Calculated properties

We ran PBEsol on Y3ZnGa3Ge2 (P-62m, no. 189) and found that its B_0 is 83 GPa.

When HfZr2Ta3Mn6 (Cmmm, no. 65) is calculated with SevenNet-l3i5 (machine-learned potential), the B_0 is 172 GPa.

When WCuAl2 (P4/mmm, no. 123) is calculated with PET-OMAD-S (machine-learned potential), the B_0 is 157 GPa.

We ran SevenNet-l3i5 (machine-learned potential) on CdZnAl4O8 (R3m, no. 160) and found that its B_0 is 180 GPa.

We ran PET-MAD-S 1.6 (machine-learned potential) on Be3CdSe2Te2 (R3m, no. 160) and found that its B_0 is 56 GPa.

When Cr6ZnSi (P4/mmm, no. 123) is calculated with PBEsol (remark: doubtful), the B_0 is 142 GPa.

When La2TaNb3Co4 (C222, no. 21) is calculated with PET-OMat-S (machine-learned potential), the B_0 is 100 GPa.

When Pd5PtSn2 (I4/mmm, no. 139) is calculated with PBEsol, the B_0 is 188 GPa.

We ran PBEsol on perovskite Ti3AlC and found that its B_0 is 164 GPa. Experiment gives Ti3AlC (Pm-3m) a bulk modulus of 140.4 GPa (powder).

We ran r2SCAN on Ca4H3F5 (P-43m, no. 215) and found that its B_0 is 72 GPa.

When V6IrAu (Pm-3, no. 200) is calculated with MACE-MPA-0 (machine-learned potential), the B_0 is 188 GPa.

We ran PBEsol on PdPtAs4 (P21/c) and found that its B_0 is 142 GPa.

When Rh2CuAl (P4/mmm, no. 123) is calculated with SevenNet-l3i5 (machine-learned potential), the B_0 is 180 GPa.

When ScAsO3 (R3m, no. 160) is calculated with LDA, the B_0 is 98 GPa.

We ran MACE-MPA-0 (machine-learned potential) on Cs2TlInBr4 (P2/m, no. 10) and found that its B_0 is 13 GPa.

We ran SevenNet-0 (machine-learned potential) on FePtCoNi5 (P4/mmm) and found that its B_0 is 213 GPa.